Calculated properties

r²SCAN+rVV10 gives Ba2ScZrSn2 intermetallic in P-4m2, tetragonal a cell volume per atom of 33.5 Å³ per atom.
r²SCAN+rVV10 gives ordered WTe0.5Se1.5 in P-6m2, hexagonal a cell volume per atom of 21.9 Å³ per atom.
r²SCAN+U gives SrFeO3 in P63/mmc a cell volume per atom of 11.8 Å³ per atom.
r²SCAN predicts that silver titanium tantalum oxide (AgTiTaO5) in C2/m, monoclinic has a cell volume per atom of 14.9 Å³ per atom.
r²SCAN+rVV10 gives Cs2PbSnBr2Cl4 in P21/m a cell volume per atom of 33.7 Å³ per atom.
r²SCAN+rVV10 predicts that AlO12Sb3Sc2 in P21/c, monoclinic has a cell volume per atom of 11.2 Å³ per atom.
In the lab, CsNdTe2 (R-3m) shows a volume of 40.78 Å³/atom (diffraction). r²SCAN gives cesium neodymium telluride (CsNdTe2) in R-3m, rhombohedral a cell volume per atom of 42.1 Å³ per atom.
r²SCAN+rVV10 predicts that praseodymium bromide (Pr2Br5) in P21/m, monoclinic has a cell volume per atom of 31.1 Å³ per atom.
As measured, Cu2S4SnZn (I-4) has a volume of 20.02 Å³/atom (293 K, diffraction). HSE predicts that kesterite Cu2S4SnZn has a cell volume per atom of 20.2 Å³ per atom.
r²SCAN+U gives Co2CuHO4 in P321, trigonal a cell volume per atom of 8.8 Å³ per atom.
r²SCAN gives tantalum nickel germanide (Ta6Ni16Ge7) in Fm-3m, cubic a cell volume per atom of 12.5 Å³ per atom.
As measured, NTi (Fm-3m) has a volume of 9.51 Å³/atom (diffraction). r²SCAN+rVV10 gives osbornite (NTi) a cell volume per atom of 9.4 Å³ per atom.
r²SCAN gives K2BaGe4B14N14 in P1 a cell volume per atom of 15.5 Å³ per atom.
r²SCAN predicts that ScAl in Pm-3m has a cell volume per atom of 19.2 Å³ per atom.
GGA-PBEsol predicts that cesium scandium telluride (CsSc16Te20) in P-6m2, hexagonal has a cell volume per atom of 30.8 Å³ per atom.
r²SCAN gives potassium copper chloride (K4CuCl5) in C2/m, monoclinic a cell volume per atom of 30.4 Å³ per atom.
r²SCAN predicts that zirconium tantalum aluminum carbide (ZrTa2Al2C2) in R-3m, rhombohedral has a cell volume per atom of 14.7 Å³ per atom.
r²SCAN+rVV10 gives silver telluride (Ag14Te) in P4/nmm, tetragonal a cell volume per atom of 18.3 Å³ per atom.
r²SCAN gives VW4Pb in P4/nmm a cell volume per atom of 18.0 Å³ per atom.
r²SCAN+rVV10 gives Cs2Sb2Si in C2/c, monoclinic a cell volume per atom of 40.9 Å³ per atom.
r²SCAN predicts that LaLiO3 in P21/c, monoclinic has a cell volume per atom of 13.1 Å³ per atom.
r²SCAN predicts that Mg4Zr5 in P63mc has a cell volume per atom of 22.9 Å³ per atom.
r²SCAN predicts that C2Ge2TaTi2 in R-3m, rhombohedral has a cell volume per atom of 13.4 Å³ per atom.
As measured, As2O5 (P212121) has a volume of 12.07 Å³/atom (diffraction). HSE predicts that As2O5 in Pnna has a cell volume per atom of 13.8 Å³ per atom.
r²SCAN gives aluminum vanadium oxide (Al3V3O8) in R-3m, rhombohedral a cell volume per atom of 9.7 Å³ per atom.
r²SCAN gives Hf2Ti5Al13 intermetallic in P4/mmm, tetragonal a cell volume per atom of 16.3 Å³ per atom.
HSE predicts that AcWN3 in Amm2 has a cell volume per atom of 13.4 Å³ per atom.
As measured, V4O7 (P-1) has a volume of 9.82 Å³/atom (diffraction). HSE gives vanadium oxide (V4O7) in P-1, triclinic a cell volume per atom of 10.1 Å³ per atom.
HSE gives LiGaAl2O2N2 in Pmc21 a cell volume per atom of 10.5 Å³ per atom.
r²SCAN predicts that vanadium molybdenum oxide (V2Mo2O11) in C2/m, monoclinic has a cell volume per atom of 13.5 Å³ per atom.
r²SCAN gives Y3Co intermetallic in Pnma, orthorhombic a cell volume per atom of 26.4 Å³ per atom.
r²SCAN+rVV10 predicts that Ta8W intermetallic in I4/mmm, tetragonal has a cell volume per atom of 17.6 Å³ per atom.